{"compound": "Li₈PbO₆", "space_group": "R3̄", "system": "-1.6% uniaxial strain along [0001]", "method": "SevenNet-0+D3(BJ) (machine-learned potential)", "V/N [Å³ per atom]": 8.9, "measured": "unstrained Li8PbO6 (R-3): volume 9.24 Å³/atom (diffraction)"}
{"compound": "RuCuAl₂", "space_group": "P4/mmm", "system": "-3% biaxial strain in the (100) plane", "method": "DFT (PBEsol)", "V/N [Å³ per atom]": 12.8}
{"compound": "ordered Hf₀.₂₅Zr₀.₇₅SO", "space_group": "Cmmm", "method": "DFT (PBE)", "V/N [Å³ per atom]": 17.3}
{"compound": "Hf3CN2", "space_group": "C2/m", "system": "C2/m order with 39% unlike pairs", "method": "PET-OMAD-S (machine-learned potential)", "V/N [Å³ per atom]": 11.7}
{"compound": "ZnO", "method": "SevenNet-l3i5 (machine-learned potential)", "V/N [Å³ per atom]": 12.4, "measured": "volume 11.90 Å³/atom (293 K, diffraction)"}
{"compound": "Pb₂SbVO₆", "space_group": "Amm2", "method": "SevenNet-0 (machine-learned potential)", "V/N [Å³ per atom]": 13.5}
{"compound": "ordered Hf₀.₂₅Zr₀.₂₅Ti₀.₅O₂", "space_group": "C2/m", "system": "-1% biaxial strain in the (100) plane", "method": "r2SCAN meta-GGA", "V/N [Å³ per atom]": 11.4}
{"compound": "LaAlS₃", "space_group": "I4̄m2", "method": "PET-OMat-S+D3(BJ) (machine-learned potential)", "V/N [Å³ per atom]": 25.5}
{"compound": "Cd2SSe", "space_group": "R-3m", "method": "MACE-MPA-0 (machine-learned potential)", "V/N [Å³ per atom]": 22.3}
{"compound": "Fe", "space_group": "I4/mmm", "system": "+0.8% biaxial strain in the (001) plane", "method": "r2SCAN meta-GGA", "V/N [Å³ per atom]": 11.5, "measured": "unstrained Fe (Im-3m): volume 11.77 Å³/atom (300 K, diffraction)"}
{"compound": "Sn₄Ge₃C", "space_group": "P4̄3m", "system": "-1.2% uniaxial strain along [111]", "method": "DFT (PBEsol)", "V/N [Å³ per atom]": 24.7}
{"compound": "NbBGe2", "space_group": "R3m", "method": "PET-OMat-S (machine-learned potential)", "V/N [Å³ per atom]": 15.6}
{"compound": "SrCaAl2O6", "space_group": "P4/mmm", "system": "-0.75% uniaxial strain along [001]", "method": "MACE-MPA-0 (machine-learned potential)", "V/N [Å³ per atom]": 11.1}
{"compound": "CoNi₄Si₁₀", "space_group": "R3̄m", "system": "-1% uniaxial strain along [0001]", "method": "MACE-MPA-0 (machine-learned potential)", "V/N [Å³ per atom]": 13.3}
{"compound": "ordered W₀.₅Mo₀.₅S₂", "space_group": "P6̄m2", "method": "GFN1-xTB (tight binding)", "remark": "doubtful: it relaxed to a cell whose proportions differ from the given one's by over 8%", "V/N [Å³ per atom]": 17.3}
{"compound": "TiMo", "space_group": "R3̄m", "system": "at 6 GPa", "method": "DFT (PBEsol)", "V/N [Å³ per atom]": 15.2}
{"compound": "SnSi5", "space_group": "P3m1", "method": "PET-MAD-S 1.6 (machine-learned potential)", "V/N [Å³ per atom]": 22.4}
{"compound": "layered hexagonal ScN", "method": "PET-OMAD-S (machine-learned potential)", "V/N [Å³ per atom]": 13.1, "measured": "ScN (Fm-3m): volume 10.94 Å³/atom (diffraction)"}
{"compound": "ordered AlTe₀.₅Se₀.₅", "space_group": "Cm", "method": "PBE+D3(BJ)", "V/N [Å³ per atom]": 27.7}
{"compound": "FeGe₂", "space_group": "Fmmm", "system": "+1% biaxial strain in the (110) plane", "method": "CHGNet 0.3.0 (machine-learned potential)", "V/N [Å³ per atom]": 14.5}
{"compound": "CuTl₅Se₈", "space_group": "P4̄2m", "method": "DFT (PBEsol)", "V/N [Å³ per atom]": 28.3}
{"compound": "LaPt₅", "space_group": "P6/mmm", "method": "PET-OMAD-S (machine-learned potential)", "V/N [Å³ per atom]": 18.4, "measured": "volume 18.42 Å³/atom (diffraction)"}
{"compound": "Li₂Pt₇Pd₇", "space_group": "Cm", "method": "PET-OMat-S (machine-learned potential)", "V/N [Å³ per atom]": 15.0}
{"compound": "Li2PtGa", "space_group": "F-43m", "system": "-1.5% biaxial strain in the (110) plane", "method": "DFT (PBEsol)", "V/N [Å³ per atom]": 13.3, "measured": "unstrained Li2PtGa (F-43m): volume 13.97 Å³/atom (diffraction)"}